DFT results

Calculations on InAu₅ (space group P4/mmm, #123) with AM05 yield a calculated VBM–CBM gap of 0.00 eV.

With hybrid DFT (HSE06), we obtain for InZn₂Sb₂ (space group I4/mmm, #139) (under biaxial strain of -1.2% in the (110) plane) a calculated VBM–CBM gap of 0.00 eV.

With DFT (PBEsol), we obtain for Cr2TaZrC4 (space group P2/m) (on the lattice of Cr2TaNbC4) a calculated VBM–CBM gap of 0.00 eV.

Calculations on LaNaCs₂F₆ (space group I4/m, #87) with DD-PBE0 yield a calculated VBM–CBM gap of 11.52 eV.

Calculations on Au₆LuY (space group Pmm2, #25) (+1.5% uniaxial strain parallel to [001]) with DFT-LDA yield a calculated VBM–CBM gap of 0.00 eV.

With r²SCAN+D3(BJ), we obtain for C₃₄H₅₄Te₂ (space group P-1, #2) (remark: doubtful: the cell isn't fully relaxed) a calculated VBM–CBM gap of 2.11 eV.

With hybrid DFT (HSE06), we obtain for body-centered cubic germanium (space group Im-3m, #229) a calculated VBM–CBM gap of 0.00 eV.

With hybrid DFT (HSE06), we obtain for SnPb₄S₄Te (space group I4mm, #107) (+1% uniaxial strain parallel to [100]) a calculated VBM–CBM gap of 0.82 eV.

Calculations on SnHgLi₂S₂Te₂ (space group Fmm2, #42) with B3PW91 yield a calculated VBM–CBM gap of 1.51 eV.

Calculations on Ti₂Hf₃Se₉Te (space group P3m1, #156) (-3% uniaxial strain parallel to [11-20]) with OFR2 yield a calculated VBM–CBM gap of 0.00 eV.

With DD-r²SCANH, we obtain for PtSn₂S₆ (space group C2/m, #12) (under biaxial strain of -1% in the (001) plane) a calculated VBM–CBM gap of 2.37 eV.

Calculations on Cd₂MgSe₃ (space group P3m1, #156) with DFT (PBEsol) yield a calculated VBM–CBM gap of 0.94 eV.

With vdW-DF3-opt1, we obtain for SnMg₆SiNF (space group F-43m, #216) a calculated VBM–CBM gap of 0.00 eV.

With hybrid DFT (HSE06), we obtain for Al₄NiCo₂Ru (space group P4/mmm, #123) (under biaxial strain of +2.4% in the (100) plane) a calculated VBM–CBM gap of 0.00 eV.

With DFT (PBEsol), we obtain for CuCoRhF6 (space group P312) a calculated VBM–CBM gap of 0.23 eV.

Calculations on PtSiCSn (space group Pmm2, #25) with DFT (PBEsol) yield a calculated VBM–CBM gap of 0.00 eV.

Calculations on Ti₂P₂O₉ (space group P2₁/c, #14) (-1.6% uniaxial strain parallel to [010]) with AM05 yield a calculated VBM–CBM gap of 3.14 eV.

With revPBE0, we obtain for Ga₂Zn₃CdAg₂S₈ (space group P1, #1) a calculated VBM–CBM gap of 3.45 eV.

With DFT (PBEsol), we obtain for CoMnSi (space group Cm, #8) (remark: not the ground state; doubtful) a calculated VBM–CBM gap of 0.00 eV.

With PBEsol+D3(BJ), we obtain for SnSSe (space group Pbcm, #57) a calculated VBM–CBM gap of 1.24 eV. When SnSSe (alloy, P-3m1) is measured, the band gap is 1.59 eV (nanostructure, diffuse reflectance).

Calculations on NiPd3Te6 (space group Cm) (on the lattice of Pd3PtTe6) with DFT (PBEsol) yield a calculated VBM–CBM gap of 0.00 eV.

Calculations on Cu₅CrP (space group P4/mmm, #123) with PBEsol+DMFT (remark: not the ground state) yield a calculated VBM–CBM gap of 0.00 eV.

Calculations on Ag₅ZrMg₄ (space group P4/mmm, #123) with DFT (r2SCAN) yield a calculated VBM–CBM gap of 0.00 eV.

Calculations on Ni₃Pt₂Co₂ (space group C2/m, #12) (+2.4% uniaxial strain parallel to [010]) with HSE03 yield a calculated VBM–CBM gap of 0.00 eV.